crystal, symmetry, case, theory, remark, result, observed
C15 CuBe2, -, -, linear response in PBEsol, -, total EPC strength 0.17, -
HfSnO3, R-3, -, r2SCAN+rVV10, -, net spin moment 0.0 μB per atom, -
ZrI2Cl, No. 63, -, r2SCAN+rVV10, -, calculated density 4.55 g/cm^3; energy above the convex hull of competing phases 9 meV per atom; E_coh 3.99 eV atom⁻¹; DOS(EF) 0.20 per eV per atom, -
CuGaGe2P4, I-42m, -, r²SCAN, -, calculated density 4.32 g/cm^3; energy above the convex hull of competing phases 3 meV per atom; E_coh 3.74 eV atom⁻¹, -
rhombohedral BiAlO3, No. 161, -, r²SCAN, -, bulk modulus K 133 GPa, -
ZnGe2P2Se2, No. 6, -, HSE06, -, computed direct band gap 0.56 eV, -
Sr2InN, No. 63, -, rev-vdW-DF2, -, net spin moment 0.0 μB per atom, -
SmAg2In, No. 225, -, r²SCAN, 4f moments left out, net spin moment 0.0 μB per atom, -
A15 Nb3Al, No. 223, -, r²SCAN, -, calculated density 7.30 g/cm^3; energy above the convex hull of competing phases 37 meV per atom; DOS(EF) 1.66 per eV per atom, density 7.272 g/cm³ (X-ray)
ordered PdGa0.5Al0.5, No. 225, -, PBEsol, -, net spin moment 0.0 μB per atom, -
NbSiAs, No. 129, -, "PBEsol, Reuss's bound at 300 K", -, Reuss lower bound on the bulk modulus at T = 300 K from GGA-PBEsol 160 GPa, -
Na2LiSb, No. 194, -, DD-r2SCANH with spin-orbit coupling, -, computed Eg 1.6 eV, -
Sr2Cu3O5, Immm, -, "r2SCAN, from the optical spectrum", -, Drude plasma frequency 3.33 eV, -
ScNiSi, No. 62, -, r2SCAN+rVV10, -, cell volume per atom 15 Å3/atom, volume 14.81 Å³/atom (diffraction)
Cd2WS4Cl2, C222, -, HSE06, -, computed direct band gap 2.31 eV, -
ordered LuCI0.5Br0.5, No. 8, -, "r2SCAN+rVV10, for the best-conducting or the mean polarisation", -, lowest plasmon energy for the most conductive or the average polarisation 2.42 eV, -
BaBiPo2Te, P4/nmm, -, r²SCAN, -, integrated solar absorptance A_sol of an optically flat surface 35 %; plasmonic quality factor −ε1/ε2 at 633 nm 0.84; 633 nm reflectivity 67 %; visible light transmittance of a film 10 nm thick 67 %, -
PdAgCd2, No. 225, "wavelength: 633, thickness: 10", PBEsol, -, "minimum ħω_p over polarizations 8.63 eV; Ep,mid/Ep,max of the three principal plasma energies 1; 633 nm reflectivity 93 %; plasmonic quality factor −ε1/ε2 at 633 nm 7.82; lightness L* 87; redness (a*) 9", -
Al3BS6, No. 5, -, r²SCAN, -, net spin moment 0.0 μB per atom, -
Li5Al7H4, No. 166, -, r2SCAN+rVV10, -, cell volume per atom 12 Å3/atom, -
B2OS2, No. 15, -, r2SCAN+rVV10, -, cell volume per atom 18 Å3/atom, -
BAsO4, P2/c, -, r²SCAN, -, heat of formation -1.8 eV atom⁻¹, -
BeAl2S4, No. 82, -, r²SCAN, -, cell volume per atom 19 Å3/atom, -
SrZrWN3, P3m1, "wavelength: 633, thickness: 10", "PBEsol, from the optical spectrum", -, Drude plasma frequency 3.83 eV, -